Simulation summary

At the LDA level, P1 S4 Sc1 (No. 82) shows a mean electron effective mass of 1.46 electron masses.
According to LAK, fluorite TiO₂ has a theoretical band gap of 1.66 eV. Measurements on TiO2 (phase not stated) find a band gap of 3.0 eV (bulk).
According to GGA-PBEsol, Bi1 Li1 Pd2 (No. 123) (ordered, space group P4/mmm, 33% unlike pairs) has a density of 10.41 g/cm³ and a mean distance to the nearest neighbour of 2.780 Å.
According to WC, Sn3GeO8 (Cmmm) (-3% uniaxial strain along [001]) has a mean electron effective mass of 0.18 electron masses.
At the GGA-PBEsol level, Mo1 P1 (No. 187) (+0.8% [0001] uniaxial strain) shows a density of states within about 0.2 eV of the Fermi level of 0.378 states/eV per atom, a mean Fermi velocity of 6.398 10⁵ m/s, an energy relative to the unstrained cell of 1.101 meV/atom and a uniaxial stress, positive in tension of 3.292 GPa.
At the SevenNet-l3i5 (machine-learned potential) level, Br5 Cl1 Tl6 (No. 12) shows a formation energy of -0.93 eV per atom.
According to HSE06, ZrSn2SSe5 (P3m1) has a theoretical band gap of 1.10 eV.
According to GGA-PBE, a sheet of Ti4SSe7 (on the lattice of Sn4SSe7) has an ionization potential of 5.78 eV.
At the GGA-PBE level, C (No. 227) (+3.6% biaxial strain parallel to (001), zero out-of-plane strain) (remark: without LO-TO splitting) shows a highest zone-center phonon frequency of 1238 cm⁻¹. As measured, unstrained C (diamond, Fd-3m) has a highest zone-centre phonon of 1332 cm⁻¹ (single crystal, T2g, Raman).
According to GGA-PBEsol, CdZn3O4 (P-43m) has a lowest optical phonon at the zone centre (negative if imaginary) of 95.43 cm⁻¹.
At the GGA-PBE level, delta-VN shows a density of states within about 0.2 eV of the Fermi level of 0.868 states/eV per atom, a mean Fermi velocity of 4.284 10⁵ m/s, a shear modulus (Hill average) of 159.1 GPa, a Young's modulus (Hill average) of 408.9 GPa, an elastic constant C11 of 621.8 GPa and an elastic constant C12 of 165.2 GPa. In experiments on it, the shear modulus is 159 GPa (isotropic average) and the Young's modulus is 357 GPa (NaCl type). In experiments on VN (Fm-3m), the C12 is 135 GPa (film, line-focus acoustic microscopy). In experiments on VN (cubic, Fm-3m), the C11 is 537 GPa (epitaxial single-crystal film on MgO(001), 2.6 um thick, SAW velocity directional variation).
According to MACE-MPA-0 (machine-learned potential), Au1 Ni3 Sn2 (No. 164) has a volume of 15.2 Å³ per atom.
According to MACE-MPA-0 (machine-learned potential), Al5 As2 N1 P2 (No. 160) has a volume of 19.6 Å³ per atom.
According to r²SCAN, hexagonal close-packed Zn has a density of states within about 0.2 eV of the Fermi level of 0.175 states/eV per atom and a mean Fermi velocity of 14.96 10⁵ m/s.
According to GGA-PBE, O4 Ti1 Zr1 (No. 115) has a theoretical band gap of 2.47 eV. Measurements on O4 Ti1 Zr1 (alloy, Pbcn) find a band gap of 3.65 eV (diffuse reflectance at room temperature).
At the r²SCAN level, CuAu-type InGaP₂ shows a volume of 22.9 Å³ per atom.
At the SevenNet-0 (machine-learned potential) level, Au1 Co1 Mg1 (No. 38) shows a bulk modulus of 91 GPa.
At the r²SCAN level, Ba1 Ca1 O6 Ti2 (No. 225) ((111) plane strained biaxially by +1.5%) (remark: doubtful: the result may have an error that comes from the set-up or the analysis) shows a hole mass (harmonic mean over directions) of 1.234 m_e.
At the GGA-PBEsol level, orthorhombic MgGeN₂ (No. 33) ((001) plane strained biaxially by -3%) shows a theoretical smallest direct gap of 3.140 eV. Experimentally, MgGeN2 (Pna21) has a band gap of 4.28 eV (film, optical transmittance).
At the LAK level, Cr1 N3 Nb1 V1 (No. 190) (remark: doubtful: it includes the strain energy of another functional's geometry) shows an energy relative to the P-6 order of -9.841 meV/atom.
At the GGA-PBEsol level, a two-dimensional structure of S2 Ti1 (remark: without LO-TO splitting) shows a highest zone-center phonon frequency of 381 cm⁻¹.
According to r2SCAN+SOC, HfSiGe2 (Pm) has a density of states within about 0.2 eV of the Fermi level of 0.536 states/eV per atom and a mean Fermi velocity of 4.359 10⁵ m/s.
According to GGA-PBE, Co1 Ni1 Pt2 Si4 (No. 6) has a shortest distance from Pt to its first shell of neighbours of 2.439 Å and a longest distance from Pt to its first shell of neighbours of 2.927 Å.
At the GGA-PBE level, Ge3 Sn2 Te5 (No. 12) ([100], [010] shear strain component = +2.4%) shows a mean distance to the nearest neighbour of 3.005 Å, a shortest distance from Te to its first shell of neighbours of 2.973 Å and a longest distance from Te to its first shell of neighbours of 3.210 Å.
According to HSE06@PBE, beta-Y₂Si₂O₇ (-0.8% [001] uniaxial strain) has a theoretical band gap of 6.55 eV.
At the GGA-PBEsol level, W3MoO12 (Cm) shows a volume of 14.0 Å³ per atom.
At the LDA level, Br1 F2 N1 Y2 (No. 187) (at 3 gigapascals) shows a theoretical band gap of 2.44 eV.
According to RPBE, Rh2 Sr1 (No. 227) has a formation energy of -0.30 eV per atom.
According to MACE-MPA-0 (machine-learned potential), Ga1 Sn11 (No. 8) (remark: without LO-TO splitting) has a highest zone-center phonon frequency of 127 cm⁻¹.
At the GGA-PBEsol level, tetragonal HfO₂ shows a lowest optical phonon at the zone centre (negative if imaginary) of 101.2 cm⁻¹.
At the GGA-PBEsol level, Hf2 O6 Sn1 (No. 164) shows a volume of 10.7 Å³ per atom.
According to PBE+D3, Ruddlesden-Popper Sr₂SnO₄ (No. 139) ((100) plane strained biaxially by -2%) has a mean electron effective mass of 0.37 electron masses.